Computed values

[hybrid DFT (HSE06)] Sr2CdO3 (P-3m1, No. 164): theoretical VBM–CBM gap = 3.40 eV
[OFR2] wurtzite CdS (P63mc): theoretical VBM–CBM gap = 1.26 eV [observed: band gap = 2.42 eV]
[hybrid DFT (HSE06)] Sc3CuO6 (P-1, No. 2): theoretical VBM–CBM gap = 2.22 eV
[SOGGA11] RbMgH2F (P4/mmm, No. 123), uniaxial [110] strain of +1.5%: theoretical VBM–CBM gap = 2.48 eV
[hybrid DFT (HSE06)] Ta2HfAsP2 (Amm2, No. 38): theoretical VBM–CBM gap = 0.00 eV
[hybrid DFT (HSE06)] tin selenide (SnSe) (P3m1, No. 156) (remark: doubtful): theoretical VBM–CBM gap = 0.54 eV [observed: SnSe (phase not stated): band gap = 0.9 eV (indirect, bulk)]
[hybrid DFT (HSE06)] Ti3S2Se3Te (P3m1, No. 156), under +5.4% shear between [11-20] and [1-100]: theoretical VBM–CBM gap = 0.00 eV
[HSE06+D3(BJ)] Y4Ge2BrCl3 (Cm, No. 8): theoretical VBM–CBM gap = 0.37 eV